Crystal  Space group  Case  Method  Remark  Highest zone-center phonon frequency [cm-1]  measured
Sc3InN4  Cmmm  -  GGA-PBEsol  without LO-TO splitting  619  -
In<sub>4</sub>BSc<sub>3</sub>N<sub>8</sub>  P3m1, no. 156  -  PET-OMat-S (machine-learned potential)  without LO-TO splitting  1141  -
GaAs  I4mm, no. 107  pressurized to 1.5 GPa  optB88-vdW  without LO-TO splitting  215  GaAs (F-43m) at ambient pressure: highest zone-centre phonon = 269.1 cm⁻¹ (polycrystal, 295 K, micro-Raman)
Na<sub>3</sub>BiO<sub>4</sub>  Cmmm, no. 65  under biaxial strain of -2.4% in the (001) plane, other dimensions fixed  PET-OMat-S (machine-learned potential)  without LO-TO splitting  546  -
rhombohedral LaAlO<sub>3</sub>  -  biaxially strained by +2% in the (11-20) plane  GGA-PBEsol  without LO-TO splitting  724  -
MnB2  P6/mmm  -1.2% biaxial strain in the (11-20) plane  MACE-MPA-0 (machine-learned potential)  not the ground state; without LO-TO splitting  895  -
Ge<sub>3</sub>Si  R3m, no. 160  biaxially strained by -0.75% in the (0001) plane  Tersoff (force field)  without LO-TO splitting  435  -
RuNi  P4/mmm, no. 123  +3% shear deformation between [001] and [100]  LDA  without LO-TO splitting  257  -